| Crystal | Symmetry | System | lab value | Method | Remark | net magnetization [μB per atom] |
|---|---|---|---|---|---|---|
| Fe-Ir compound FeIr3 | P4/mmm, no. 123 | - | - | BEEF-vdW | - | 0.0 |
| V-Pd compound VPd3 | Pm-3m, no. 221 | +1.5% uniaxial deformation along [111] | - | r2SCAN+SOC | not the ground state; doubtful | 0.3 |
| Cr-Co-Ni compound CrCoNi2 | P4/mmm, no. 123 | using the CrCoPt2 cell parameters | - | HSE06 | - | 1.9 |
| Mn-Pd compound MnPd2 | Immm, no. 71 | - | - | TPSS | not the ground state | 1.5 |
| tetragonal SRO | I4/mcm, no. 140 | -2% uniaxial deformation along [001] | unstrained SrRuO3 (orthorhombic distorted perovskite (GdFeO3 type), Pnma): saturation moment per atom 0.28 μB (high-field magnetization) | AM05 | - | 0.3 |
| Hf3VP4 (hafnium vanadium phosphide) | P3m1, no. 156 | using the Hf3TiP4 cell parameters | - | PBEsol | - | 0.0 |
| Mn2CoMoO6 (manganese cobalt molybdenum oxide) | R3, no. 146 | - | - | r2SCAN-L | doubtful | 0.5 |
| Mn-Co-Ni compound MnCo5Ni2 | I4/mmm, no. 139 | using the MnCo5Pt2 cell parameters | - | PBEsol+SOC | - | 1.6 |
| CCaMnO6Si | R3, no. 146 | - | - | PBEsol+SOC | - | 0.5 |
| VOCl (vanadium(III) oxide chloride) | C2/m, no. 12 | - | - | rVV10 | - | 0.7 |
| Ti2FeZn3 | R-3m | - | - | r²SCAN | - | 0.4 |
| Ti-Nb-Mn compound TiNb2Mn3 | P4/mmm, no. 123 | +1% uniaxial deformation along [100] | - | r²SCAN | - | 0.1 |
| FePt2Ni | P4/mmm | - | - | PBEsol | - | 1.2 |
| SrMn2P2 (strontium manganese phosphide) | P-3m1, no. 164 | - | - | r²SCAN | doubtful: it relaxed to a cell whose proportions differ from the given one's by over 8% | 2.0 |
| Mn3Mg2STe4 | R3m | - | - | LDA | not the ground state | 1.5 |
| W-Fe compound W5Fe | P4/mmm, no. 123 | - | - | r2SCAN+SOC | - | 0.4 |
| MnRhPtAl | F-43m | on the lattice of MnCoPtAl | - | HSE06 | - | 1.2 |
| Co-Ni compound Co3Ni5 | P2/m, no. 10 | - | - | PBEsol | - | 1.0 |
| Cr-Ir compound CrIr3 | Pm-3m, no. 221 | biaxial ε_∥ = -0.75%, (110) plane | - | LAK | - | 0.3 |
| ClSV | C2/m, no. 12 | - | - | r2SCAN+D3(BJ) | - | 0.7 |
| Nb2Fe3Co | R-3m | - | - | HSE06 | - | 1.8 |
| CN5Ti6 | R32, no. 155 | - | - | r2SCAN+rVV10 | - | 0.3 |
| MnGaAl | P42/mmc | - | - | PBEsol | - | 0.4 |
| AgCuF6 (silver copper fluoride) | R-3, no. 148 | - | - | PBEsol | - | 0.0 |